Computed values

[PBEsol] LuO3 (space group Cmcm, no. 63): V/N = 11 Å³/atom
[PET-MAD-S 1.6 (machine-learned potential)] TaVGe2Si2 (space group Amm2, no. 38): frequency of the lowest Γ-point optical mode (negative values denote imaginary frequencies) = 135.8 cm-1
[MACE-MPA-0 (machine-learned potential)] BaCa2ZnO4 (space group Cmmm, no. 65): maximum zone-centre phonon frequency ω_max of the modelled cell = 456.7 cm-1
[HSE06] GeSi3 (space group P2/m), -1.5% biaxial strain in the (010) plane: calculated direct band gap = 0.597 eV, strain energy = 6.411 meV atom⁻¹, ⟨σ_∥⟩ (tension positive) = -3.356 GPa
[vdW-DF] Mg2Y2CuAu3 (space group I4mm, no. 107): formation energy = -0.6 eV/atom
[HSE06] BaAu2PbTe4 (space group I222): frequency of the lowest Γ-point optical mode (negative values denote imaginary frequencies) = 20.92 cm-1
[LMBJ] LaPbSbO6 (space group P312), at 10 GPa: calculated direct band gap = 4.120 eV
[BLYP] LaIrRh (space group Imma, no. 74) (remark: doubtful: it includes the strain energy of another functional's geometry): formation energy = -0.7 eV/atom
[revPBE0] MgScIrGe (space group F-43m, no. 216): calculated electronic band gap = 1.6 eV
[LDA] Ti3N4 (space group R-3m) (remark: without LO-TO splitting): maximum zone-center phonon frequency (no LO-TO splitting) = 729 cm-1
[AM05] CdSiPBi (space group I2_12_12_1, no. 24), ε_[010] = +2.4%, uniaxial: V/N = 27 Å³/atom
[TM] barium zirconate (BaZrO3) (space group R-3c, no. 167): V/N = 15 Å³/atom; vs experimental value: BaZrO3 (Pm-3m): volume = 14.73 Å³/atom (diffraction)
[HISS] Li2Ta2SeS3 (space group P3m1): calculated electronic band gap = 1.2 eV
[PBEsol] VW2S4 (space group C2/m, no. 12): frequency of the lowest Γ-point optical mode (negative values denote imaginary frequencies) = 137.6 cm-1
[HSE06] HfTaN (space group Pmn2_1, no. 31): calculated electronic band gap = 0.0 eV
[optB88-vdW] As2SeSCl2 (space group Pm, no. 6): calculated electronic band gap = 1.1 eV
[SevenNet-0+D3(BJ) (machine-learned potential)] SrCuO6I (space group P312), -0.75% uniaxial strain along [1-100]: frequency of the lowest Γ-point optical mode (negative values denote imaginary frequencies) = 109.6 cm-1
[PET-OMAD-S (machine-learned potential)] cobalt mononitride (CoN) (space group F-43m, no. 216): V/N = 9 Å³/atom
[HSE06] RbBrF2 (space group P6_3/mmc, no. 194), +2% biaxial strain in (0001), no Poisson relaxation (remark: without LO-TO splitting): maximum zone-center phonon frequency (no LO-TO splitting) = 507 cm-1
[PBEsol] BaInAlGe2 (space group P3m1, no. 156): bulk elastic modulus = 50 GPa
[HSE06] SrCaPd2Ga2 (space group P-3m1), on the lattice of SrCaAu2Ga2: frequency of the lowest Γ-point optical mode (negative values denote imaginary frequencies) = 56.51 cm-1
[r2SCAN] CrB-type YGe, sheared by +2.4% between the [010] and [100] axes: density of states within about 0.2 eV of the Fermi energy = 0.458 states/eV per atom, Fermi-surface average of v_F = 4.955 10⁵ m/s, strain energy = 2.251 meV atom⁻¹, tangential stress = 1.315 GPa
[PET-OMAD-S (machine-learned potential)] Mg3Sr (space group Fm-3m, no. 225) (remark: without LO-TO splitting): maximum zone-center phonon frequency (no LO-TO splitting) = 201 cm-1
[PBEsol] Sr2AgZn (space group P4/mmm, no. 123) (remark: doubtful): Fermi-surface average of v_F = 4.414 10⁵ m/s